First-principles data

* Sc$_{6}$CoTe$_{2}$ [No. 189], neutral cobalt self-interstitial, calculated in a cell of 27 atoms: PBEsol density of states within about 0.4 eV of the Fermi level 0.893 states/eV per atom
* YCo$_{2}$P$_{2}$ [No. 129], ruthenium at the cobalt position (4-fold site), 1 in every 16 substituted: r2SCAN (remark: doubtful) lattice constant a 3.911 Å, lattice constant c 9.031 Å, mean distance from the doped site to its 4 nearest neighbours 2.359 Å, change in volume per atom 0.507 %
* thallium carbonate [No. 12], neutral vacant thallium site (4-fold site), calculated in a cell of 36 atoms: PBEsol computed widest gap near the Fermi level 2.871 eV, computed gap between filled and empty levels 0.000 eV
* CrVP$_{2}$O$_{8}$F$_{2}$ [No. 2]: PBEsol lattice constant a 5.068 Å, lattice constant b 5.123 Å, lattice constant c 7.191 Å
* BaAg2BiAs [P4/nmm]: r2SCAN lowest optical phonon at the zone centre (negative if imaginary) 31.26 cm⁻¹
* ThCr2Si2-type SrCo$_{2}$Si$_{2}$, neutral vacant silicon site, 25-atom supercell, referenced to the pure elements: PET-OMat-S (machine-learned potential) formation energy 2.94 eV
* Hf2TaSe4Te2 [C2/m], sheet, 1 layer: rVV10 formation energy -0.78 eV/atom
* Ti2TaVO8 [Imm2]: LDA+U magnetic moment 0.17 μB/atom
* ordered MoS$_{0.5}$Se$_{0.5}$Te [No. 8], atomically thin sheet, thickness 1 layer: HSE06+BSE binding energy of the lowest direct exciton 0.460 eV, energy of the lowest bright exciton 1.432 eV
* cadmium oxide [No. 223], neutral vacant oxygen site, 24-atom cell, Cd-rich growth conditions: SevenNet-l3i5 (machine-learned potential) formation energy 0.84 eV
* L21 MnCu$_{2}$Al: LDA density of states within about 0.2 eV of the Fermi level 0.320 states/eV per atom, mean Fermi velocity 7.780 10⁵ m/s, spin polarisation near the Fermi level 0.27 %, largest spin moment on one atom 3.651 μB [measured: ordered moment = 3.7 μB (for Mn, 77 K, neutron diffraction)]
* MgZrCo [Cmcm], neutral Zr vacancy, 36-atom cell: HSE06 (remark: doubtful) net spin moment of the cell 9.459 μB
* Ga$_{3}$Al$_{5}$N$_{7}$P [No. 156], scandium at the aluminum position (site 1 of 5), 1 in every 15 substituted: vdW-DF3-opt2 (remark: doubtful: it includes the strain energy of another functional's geometry) substitution energy -0.45 eV
* Hf2Ge [I4/mcm], Cr substituting for Ge, 1 in 8: MS1 density of states within about 0.4 eV of the Fermi level 0.624 states/eV per atom, spin polarisation near the Fermi level 5.46 %, net spin moment of the cell 4.121 μB, largest spin moment on one atom 2.977 μB
* TaNbIn [I4mm], neutral Nb-on-Ta antisite, 27-atom cell, from the pure elements: HSE06 (remark: doubtful: it includes the strain energy of another functional's geometry) formation energy -0.17 eV
* Sr$_{2}$SbBr, thin (001)-oriented layer, slab thickness ca. 10 Å, Miller indices {100} referred to the underlying cubic lattice: r2SCAN computed band gap 1.40 eV
* Mo$_{4}$AlGeC$_{2}$ [No. 187], neutral vacant molybdenum site (site 1 of 2), calculated in a cell of 32 atoms: PBEsol density of states within about 0.4 eV of the Fermi level 0.547 states/eV per atom
* BaAu2SiS2Se2 [P21212]: MACE-MPA-0 (machine-learned potential) bulk modulus 16 GPa
* Zr$_{3}$Te(110) surface [No. 123], 10.5 Å thick: r2SCAN+D3(BJ)-ATM work function 3.75 eV
* Rb2PdH2 [I4/mmm], (110) surface, 9.0 Å film: LDA (remark: doubtful: it includes the strain energy of another functional's geometry) surface energy 0.26 J/m2
* Y$_{2}$RuAgC [No. 123], tantalum at the yttrium position, 1 in every 12 substituted: HSE03 density of states within about 0.4 eV of the Fermi level 0.366 states/eV per atom
* Ti2GaN [P63/mmc], W substituting for Ti, 1 in 16: PBEsol+DMFT largest lasting moment of a d shell in the paramagnet 0.092 μB, largest instantaneous moment of a d shell 1.554 μB
* ordered HfSb$_{0.5}$As$_{0.25}$P$_{0.25}$(11$\bar{2}$0) surface [No. 164], 9.5 Å thick: optB88-vdW (remark: doubtful: it includes the strain energy of another functional's geometry) surface energy 1.63 J/m2
* Sr$_{2}$NbN$_{3}$(001) surface [No. 15], 18.7 Å thick: TASK electron affinity 0.81 eV